We ran MACE-MPA-0 (machine-learned potential) on a Sr-for-Ba substitution in BaYBSe4 [No. 11] (1 out of 8) and found that its ΔE_sub is 0.28 eV. We ran mBEEF on Cs8S2TeSe [C2/m] and found that its average volume per atom is 51.4 Å³ per atom. When substitutional Ge in 3C-silver (1 out of 27) is calculated with BLYP (remark: doubtful), the density of electronic states g(E) within roughly 0.4 eV on either side of the Fermi level is 0.274 states/eV per atom. We ran DFT (r2SCAN) on an Ag-for-Au substitution in Ni2AuIn [No. 123] (1 out of 8) and found that its cell parameter a is 4.002 Å, its cell length c is 3.586 Å, its average bond length at the dopant site (12 nearest neighbors) is 2.737 Å and its lattice volume change on a per-atom basis is -0.045 %. When the (110) surface plane of BaScAuTe3 [No. 11] (11.5 Å slab) is calculated with DFT-LDA (remark: doubtful: it includes the strain energy of another functional's geometry), the specific surface energy is 0.50 J m⁻². We ran hybrid DFT (HSE06) on a neutral Pt monovacancy (site 3 of 3) in La2Pt4AuSn3 [No. 115] (supercell size: 30 atoms, reference: pure elements) (remark: doubtful: it includes the strain energy of another functional's geometry) and found that its defect formation enthalpy ΔHf is 1.61 eV. When a neutral Li monovacancy in LiPd2 [No. 227] (supercell of 24 atoms) is calculated with DFT (r2SCAN), the density of electronic states g(E) within roughly 0.4 eV on either side of the Fermi level is 0.493 states/eV per atom. We ran DFT (PBEsol) on In8N2As4BiSb [Cm] and found that its formation energy is 0.10 eV/atom. When a (001)-cut slab of Y2PtSi (thickness: approx. 7 Å, indexing: ordered cell, substitution: La for outermost Y) is calculated with DFT (PBEsol), the electron work function is 2.08 eV. When the (11-20) surface plane of HfZr2SiC4 [No. 156] (8.6 Å slab) is calculated with DFT (r2SCAN), the specific surface energy is 1.53 J m⁻². We ran DFT (r2SCAN) on a Pb-for-Sb substitution in EuCuSb [No. 194] (1 out of 8) and found that its electron spin polarization in an energy window around EF is 96.39 %, its total spin magnetic moment of the cell is 55.23 Bohr magnetons and its maximum atom-resolved spin moment is 6.894 Bohr magnetons. When a neutral Mg vacancy in MgRh2Al [Fm-3m] (32-atom cell, from the pure elements) is calculated with hybrid DFT (HSE06) (remark: doubtful: it includes the strain energy of another functional's geometry), the defect formation enthalpy ΔHf is 3.38 eV. We ran HSE12s on the (0001) surface plane of Ni3In [No. 194] (6.2 Å slab) and found that its computed energy band gap is 0.00 eV. Measurements on bulk Ni3In (P63/mmc) find a band gap of 0 eV (a metal, no gap). When Ba substituting for Sr (4-fold site) in Sr3Mg2 [P4/mbm] (1 in 18) is calculated with DFT (PBEsol), the density of electronic states g(E) within roughly 0.4 eV on either side of the Fermi level is 1.068 states/eV per atom. We ran DFT (PBEsol) on a neutral Au monovacancy in CaAuCuGe2 [No. 119] (supercell size: 25 atoms, reference: pure elements) and found that its defect formation enthalpy ΔHf is 0.81 eV. We ran DFT-LDA on a (11-20) film of Rb2K2BeAs2 (about 8 Å thick (on the ordered crystal's own axes)) and found that its electron work function is 2.87 eV.